Simulation summary

Task: estimate the GGA-PBEsol result for tetragonal Mo<sub>2</sub>Cu<sub>3</sub> in P4/nmm, #129.
Answer: average volume per atom 13.0 Å³/atom

Q: What does revTPSS give for HfZrNi2Au in Cmmm?
A: The calculated electronic band gap is 0.00 eV.

In experiments on LiNb3O8 (P21/c), the volume is 11.39 Å³/atom (diffraction).
Task: estimate the MACE-MPA-0 (machine-learned potential) result for LiNb3O8 in P21/c.
Answer: average volume per atom 12.2 Å³/atom

Task: estimate the HSE12 result for tetragonal ordered Ga<sub>2</sub>SiTe<sub>0.5</sub>Se<sub>0.5</sub> in I-4, #82 (P = 4 GPa).
Answer: calculated E<sub>g</sub>^dir 1.710 eV

Q: What does PET-MAD-S 1.6 (machine-learned potential) give for CaLaIr3Rh in R-3m?
A: The lowest ω<sub>opt</sub>(Γ) (< 0 if imaginary) is 51.42 cm⁻¹.

Task: estimate the HSE result for orthorhombic Li<sub>2</sub>HgGeS<sub>2</sub>Se<sub>2</sub> in Fmm2, #42 (ε<sub>biax</sub> = +2% in the (001) plane).
Answer: distance from S to its farthest first-shell neighbor 2.663 Å and out-of-plane strain normal to (001) -2.499 %

Q: What does HSE give for CsRbNiC2 in P-6m2?
A: The average volume per atom is 26.0 Å³/atom.

Task: estimate the PET-OMat-S (machine-learned potential) result for Sn5Se7 in C2/m.
Answer: lowest ω<sub>opt</sub>(Γ) (< 0 if imaginary) 15.24 cm⁻¹

Task: estimate the r²SCAN result for rhombohedral NiLi<sub>2</sub>Mn<sub>2</sub>O<sub>6</sub> in R3, #146.
Answer: largest atomic spin magnetic moment 2.811 μB

Q: What does SCAN give for hexagonal Ti<sub>6</sub>Ge<sub>2</sub>Si in P-62m, #189?
A: The N(E) within ~0.2 eV of E<sub>F</sub> is 0.535 states/eV per atom.

Task: estimate the HSE result for trigonal ZrV<sub>2</sub>Se<sub>4</sub>Te<sub>2</sub> in P3m1, #156 (ferromagnetic).
Answer: magnetic moment per atom 0.30 μB per atom

Q: What does r²SCAN give for tetragonal RhPtAg<sub>2</sub>Al<sub>4</sub> in P4mm, #99?
A: The calculated electronic band gap is 0.00 eV.